Simulation summary

Crystal	Symmetry	Theory	Result	measured
Al	Fm-3m	GGA-PBEsol	volume per atom 16.1 Å³ per atom	volume = 16.41 Å³/atom (diffraction)
W₄Ta	Fmmm	vdW-DF-cx	density of electronic states g(E) within roughly 0.2 eV on either side of the Fermi level 0.407 states/eV per atom	-
Pd₂CoFe₂	I4mm	GGA-PBEsol	max. atomic spin moment ms 2.806 Bohr magnetons	-
AlCaGe	P6̄m2	GGA-PBEsol	E_form -0.47 eV per atom	-